DFT-PBEsol predicts that Ba2AlTaO6 (Fm-3m) (started as Fm-3m) has a lattice constant a of 7.938 Å, a density of 7.682 g/cm³, a mean distance to the nearest neighbour of 2.138 Å and a shortest distance from Al to another atom of 1.966 Å.
PW91 gives NbN (P63mc) a density of states within about 0.2 eV of the Fermi level of 0.300 states/eV per atom and a mean Fermi velocity of 3.170 10⁵ m/s.
DFT (r2SCAN) predicts that γ''-FeN (+1.6% uniaxial strain along [110], other dimensions held) has a density of states within about 0.2 eV of the Fermi level of 0.547 states/eV per atom and a mean Fermi velocity of 4.088 10⁵ m/s.
PET-MAD-S 1.6+D3(BJ) (machine-learned potential) gives Zn2SeTe (P-4m2) (+1% uniaxial strain along [110]) a volume of 25 Å³/atom.
PET-OMat-S+D3(BJ) (machine-learned potential) gives tetradymite-type Sb2SeTe2 (R-3m) (-0.8% biaxial strain in the (0001) plane) an energy relative to the unstrained cell of 0.748 meV/atom and a mean in-plane stress, positive in tension of -0.525 GPa.
Experiment gives unstrained Si3N4 (P63/m) a volume of 10.40 Å³/atom (295 K, diffraction). MACE-MPA-0 (machine-learned potential) gives β-Si3N4 (-0.8% biaxial strain in the (0001) plane) a volume of 10 Å³/atom.
DFT (r2SCAN) gives ThNi2Ge2 (P4/nmm, No. 129) a volume of 17 Å³/atom.
DFT (r2SCAN) predicts that Ga3AlN4 (P3m1) has a lowest optical phonon at the zone centre (negative if imaginary) of 111.1 cm⁻¹.
PET-MAD-S 1.6 (machine-learned potential) predicts that WN (P6_3mc, No. 186) has an elastic constant C44 of 57.18 GPa, a Poisson's ratio (Hill average) of 0.358, a longitudinal speed of sound in a polycrystal of 5.168 km/s, a transverse speed of sound in a polycrystal of 2.428 km/s and an elastic Debye temperature of 356.9 K.
MACE-MPA-0 (machine-learned potential) predicts that SnPbGe2 (R3m) (remark: without LO-TO splitting) has a highest zone-center phonon frequency of 175 cm-1.
DFT (r2SCAN) gives ordered In0.2Sc0.8N (I4/m, No. 87) a lowest optical phonon at the zone centre (negative if imaginary) of 170.8 cm⁻¹, a mean electronic relative permittivity of 8.716 and a long-wavelength refractive index (mean over directions) of 2.952.
HSEsol predicts that rocksalt MgS (Fm-3m, No. 225) has a theoretical smallest direct gap of 4.855 eV.